When Si3C2Sn in P3m1 (at 2 GPa) is calculated with LAK, the DOS near EF (about ±0.2 eV) is 0.246 states/eV per atom.

We ran MACE-MPA-0 (machine-learned potential) on Sr2ZrPbO6 in P4/mmm (at the lattice parameters of Ba2ZrPbO6) and found that its isotropic shear modulus μ (Hill approximation) is 61.71 GPa, its Hill-averaged Young's modulus is 155.0 GPa, its single-crystal elastic constant C11 is 186.0 GPa, its single-crystal elastic constant C12 is 77.48 GPa, its single-crystal elastic constant C13 is 53.72 GPa and its single-crystal elastic constant C33 is 209.6 GPa.

We ran GFN1-xTB (tight binding) on wurtzite SiGe in P63mc (-4.5% uniaxial strain along [11-20]) and found that its volume per atom is 22.6 Å^3/atom.

We ran DFT (PBEsol) on CsNaCl2 in Cmcm and found that its computed energy band gap is 4.70 eV.

When In2AlP2As in Imm2 (-3% strain along [010], no Poisson relaxation) is calculated with DFT (PBE), the reciprocal of the direction-averaged inverse hole effective mass is 0.206 mₑ, the strain energy is 8.580 meV/atom and the uniaxial stress σ (positive in tension) is -3.677 GPa.

We ran GW (G0W0@PBE) on PbSnO3 in Amm2 and found that its computed minimum vertical band gap is 3.016 eV. As measured, PbSnO3 (Fd-3m) has a band gap of 2.8 eV (powder, UV-vis diffuse reflectance).

We ran PBE+U on KPtFeF5 in Imma and found that its computed lowest unoccupied minus highest occupied band energy on the Brillouin-zone sampling grid (can exceed the band gap, 0 if smaller than 0.1 eV) is 0.54 eV.

When FeCr2S4 in Fd-3m (at p = 5 GPa) is calculated with SevenNet-0 (machine-learned potential), the volume per atom is 15.3 Å^3/atom. Experiment gives FeCr2S4 (Fd-3m) at ambient pressure a volume of 17.83 Å³/atom (diffraction).

When TiSiC2 in P63mc ((0001) plane strained biaxially by +2%) is calculated with DFT (PBE), the lowest Γ-point phonon frequency excluding acoustic modes (imaginary reported as negative) is 112.8 cm-1.

We ran DFT-LDA on GeF2 in P212121 (-4.5% biaxial strain in the (100) plane, other dimensions held) and found that its reciprocal of the direction-averaged inverse hole effective mass is 6.267 mₑ, its strain energy is 15.84 meV/atom and its mean in-plane stress σ∥ (positive = tensile) is -4.692 GPa.

We ran DFT (PBE) on Te2MoO9 in P4/mmm and found that its DOS near EF (about ±0.4 eV) is 0.192 states/eV per atom.

When Hf2SnGeO8 in Cmmm is calculated with MACE-MPA-0 (machine-learned potential), the volume per atom is 11.9 Å^3/atom.

When CdMg4S5 in R3m is calculated with BLYP, the volume per atom is 25.0 Å^3/atom.

We ran r2SCAN meta-GGA on Tl3CoF6 in I4/mmm and found that its largest single-site spin moment (m_max) is 3.210 μ_B.

We ran DFT-LDA on Sn5MgO6 in P4mm and found that its reciprocal of the direction-averaged inverse hole effective mass is 1.494 mₑ.

We ran DFT (PBE) on FePdB2 in Amm2 ((001) plane strained biaxially by -1.2%) and found that its net spin moment is 0.37 μB per atom.

When InAlC in F-43m is calculated with PBE+D3, the lowest Γ-point phonon frequency excluding acoustic modes (imaginary reported as negative) is -129.9 cm-1.

We ran MACE-MPA-0 (machine-learned potential) on Sc2GaAlO6 in P-6m2 (-2.4% strain applied along the [11-20] axis) and found that its volume per atom is 10.9 Å^3/atom.

We ran DFT (PBE) on MnFeCo3Pt3 in R-3m (at the lattice parameters of MnFeCo3Ni3) and found that its DOS near EF (about ±0.2 eV) is 1.140 states/eV per atom, its degree of spin polarisation around EF is 24.06 % and its largest single-site spin moment (m_max) is 2.427 μ_B.

We ran r2SCAN meta-GGA on KBiO2 in R-3m (at p = 5 GPa) and found that its volume per atom is 16.4 Å^3/atom. Measurements on KBiO2 (C2/c) at ambient pressure find a volume of 18.92 Å³/atom (diffraction).

We ran AM05 on CdHgTe2 in Pmc21 and found that its formation enthalpy is -0.27 eV/atom.

We ran PET-OMAD-S (machine-learned potential) on Hf2TiWSi8 in C222 (remark: without LO-TO splitting) and found that its ω_max(Γ) is 409 cm-1.

We ran DFT (PBEsol) on TiPt2NiSi4 in Pm ((010) plane strained biaxially by +2.4%) and found that its volume per atom is 14.6 Å^3/atom.

We ran DFT (PBE) on GeSiO4 in Cmmm ((001) plane strained biaxially by +1.5%) and found that its computed energy band gap is 2.91 eV.